Computed values

* In4Se3 (110) [No. 58], 9.3 Å thick film: WC electron affinity 4.4 eV
* ZnMgO2 (10-10) [No. 166], 5.3 Å thick film: PBE+D3 electron affinity 3.8 eV
* SiO2 (010) [No. 33], 14.2 Å thick film: PBEsol electron affinity 4.5 eV [lab value: SiO2 (amorphous): electron affinity 0.9 eV (298 K)]
* AlInS3 (10-10) [No. 148], 3.7 Å thick film: PBE electron affinity 4.4 eV
* SnGeO4 (010) [No. 65], 13.1 Å thick film: r2SCAN electron affinity 6.4 eV
* WSeTe, two-dimensional (2D) nanosheet: HSE06 (remark: doubtful) electron affinity 3.9 eV
* ZrSn2S6 [C2/m], sheet, 2 layers: PBE+D3(BJ) electron affinity 5.7 eV
* orthorhombic ScLaO3 (100) [No. 62], 5.8 Å thick film: PBEsol electron affinity 2.0 eV
* Janus SnSSe, two-dimensional (2D) nanosheet, 1 ML: LDA (remark: doubtful) electron affinity 5.4 eV
* thortveitite-type Cd2As2O7 (110), 10.9 Å thick film: PBE electron affinity 5.2 eV
* SnGeS3 [No. 14], two-dimensional (2D) nanosheet, 2-layer: rev-vdW-DF2 electron affinity 4.3 eV
* sudovikovite (PtSe2), two-dimensional (2D) nanosheet, 2-layer: LDA electron affinity 4.9 eV
* GaInSeTe [No. 160], two-dimensional (2D) nanosheet, 2-layer: HSE06@PBE (remark: doubtful) electron affinity 4.3 eV
* 3R-WS2 [R3m], sheet, 1 layer: PBE electron affinity 3.6 eV
* BeInN (001) [No. 64], 7.5 Å thick film: PBEsol electron affinity 4.3 eV
* zinc-blende ZnSe (110) [No. 216], 10.0 Å thick film: HSE06@PBE electron affinity 3.6 eV [lab value: electron affinity 4.12 eV ((110) face, photoemission ionisation energy minus band gap)]